Computed values

beryllium selenide (P4₂/mnm, no. 136), +1% uniaxial strain along [001] by PBEsol0 -> calculated smallest valence-to-conduction band gap at the same k-point 4.766 eV, strain energy 0.678 meV per atom, σ_uniaxial (tensile > 0) 1.410 GPa; vs observed: unstrained BeSe (zincblende, F-43m): smallest direct gap = 5.5 eV (direct gap at zone centre)
Ge2 Mo1 Nb1 Si2 (Amm2, no. 38) by HSE -> calculated E_gap 0.0 eV
As1 B3 N2 (P3m1, no. 156), at 6 GPa by HISS -> density of states within about 0.2 eV of the Fermi energy 0.043 states/eV per atom
Zr4AuIn (P2/m) by LDA -> calculated E_gap 0.0 eV
Ba2 O6 Pd1 Y1 (Fm3̄m, no. 225) by GGA-PBEsol -> lowest zone-center optical phonon frequency (negative if imaginary) 63.34 cm⁻¹
Cu1 In1 Ni2 (Fm3̄m, no. 225) by RPA@r²SCAN -> ΔEf -0.1 eV atom⁻¹
Ag2 Hg1 Se4 Si1 (I4̄2m, no. 121) by GGA-PBEsol (remark: without LO-TO splitting) -> top zone-centre optical mode 395 cm⁻¹
O6 Rb4 S1 Se1 (P3m1, no. 156) by TASK (remark: doubtful) -> hole effective mass (harmonic mean over directions) 7.143 m_e
Li1 Mg1 Na1 Te2 (I4̄m2, no. 119) by SCAN+rVV10 -> conduction-band effective mass 0.20 m_e
rutile niobium dioxide by HSE -> density of states within about 0.2 eV of the Fermi energy 0.280 states/eV per atom
orthorhombic barium fluoride (Pnma, no. 62) by r²SCANh -> calculated smallest valence-to-conduction band gap at the same k-point 8.769 eV; vs observed: BaF2 (Fm-3m): smallest direct gap = 11.0 eV (far-UV reflectance)
F6 In1 Sb1 (C2/m, no. 12), +0.75% shear strain between [100] and [010] by r²SCAN (remark: doubtful: the cell may not be fully relaxed) -> static relative permittivity 10
Pb3 Se2 Te2 Zn1 (Amm2, no. 38) by LDA -> mean atomic volume 29 Å3/atom
Al1 La1 (Pm3̄m, no. 221), on the lattice of YAl by HSEsol -> calculated E_gap 0.0 eV; vs observed: unstrained Al1 La1 (Cmcm): band gap = 0 eV (a metal, no gap)
CuInSiO4 (Imma) by GGA-PBEsol -> mean atomic volume 11 Å3/atom
As1 Bi1 Sr2 Zn1 (Cmc2₁, no. 36) by r²SCAN -> hole effective mass (harmonic mean over directions) 0.146 m_e